DFT results

[r2SCAN] AgPAsN (C2), ordering with C2 symmetry, 50% of pairs unlike: density ρ = 5.573 g/cm^3, average distance from each atom to its closest neighbor = 1.988 angstrom, length of lattice vector a = 7.445 angstrom, unit-cell parameter b = 9.601 angstrom, lattice parameter c = 8.343 angstrom, lattice parameter β (conventional cell) = 114.5 degrees
[SevenNet-l3i5 (machine-learned potential)] cubic perovskite KUO3: lowest optical-branch frequency at the BZ center (negative for an imaginary mode) = 94.40 cm⁻¹
[HSE06@PBE] GaAl3As2P2 (Pm), -4.5% uniaxial strain along [010], other dimensions held: calculated direct gap Eg,dir = 1.698 eV
[GFN1-xTB (tight binding)] WCo3Si5 (I-4m2), +1.6% (001) biaxial strain, out-of-plane dimension fixed: E_strain = 8.041 meV atom⁻¹, avg. in-plane stress (+ = tension) = 5.326 GPa
[MS-B86bl] Cd2WVN4 (P-6m2), using the Cd2WMoN4 cell parameters: magnetization M = 0.12 μ_B/atom
[revTPSS] ordered In0.8Al0.2P0.6As0.4 (Imm2) (remark: doubtful: it includes the strain energy of another functional's geometry): formation energy from the elements = -0.23 eV/atom
[SevenNet-l3i5+D3(BJ) (machine-learned potential)] CCl3F3Si (C2/m): volume = 21.5 Å^3/atom; vs experiment: volume = 21.24 Å³/atom (diffraction)
[r2SCAN] RbLaV2O6 (Fm-3m): density ρ = 6.109 g/cm^3, average distance from each atom to its closest neighbor = 2.088 angstrom, length of lattice vector a = 7.714 angstrom, mean distance between the lanthanum site and the 12 closest atoms = 2.727 angstrom
[LDA] TiW2S2Se4 (P3m1): calculated E_gap = 0.00 eV
[PBE+U] SbNi7O12 (Cm): length of lattice vector a = 10.32 angstrom, unit-cell parameter b = 7.287 angstrom, lattice parameter c = 7.363 angstrom, lattice parameter β (conventional cell) = 134.0 degrees
[PBEsol+DMFT] MgTi3C (Pm-3m), on the lattice of MgZr3C: maximum long-time d-shell magnetic moment in the paramagnetic phase = 0.230 Bohr magnetons, largest instantaneous d-electron local moment = 1.687 Bohr magnetons, quasiparticle mass enhancement = 1.314
[r2SCAN] Sn2Pb2GeSTe4 (Imm2), biaxial ε∥ = +0.5%, (001) plane: directional harmonic mean hole mass ⟨1/mh*⟩⁻¹ = 0.101 m0, E_strain = 0.453 meV atom⁻¹, avg. in-plane stress (+ = tension) = 0.542 GPa
[mBJ] Sn3SiS4Se4 (P2/m): directional harmonic mean hole mass ⟨1/mh*⟩⁻¹ = 0.554 m0
[PBEsol] CuInSi2O6 (R3), biaxial ε∥ = +0.5%, (0001) plane: E_strain = 0.589 meV atom⁻¹, avg. in-plane stress (+ = tension) = 2.229 GPa
[Stillinger-Weber (force field)] HgZn6S7 (R3m) (remark: without LO-TO splitting): highest Γ-point phonon frequency = 467 cm⁻¹
[r2SCAN] ordered Sc3Sn0.5Ge0.5O2 (C2/m): density ρ = 5.107 g/cm^3, average distance from each atom to its closest neighbor = 2.341 angstrom, length of lattice vector a = 19.89 angstrom, unit-cell parameter b = 3.214 angstrom, lattice parameter c = 5.555 angstrom, lattice parameter β (conventional cell) = 106.0 degrees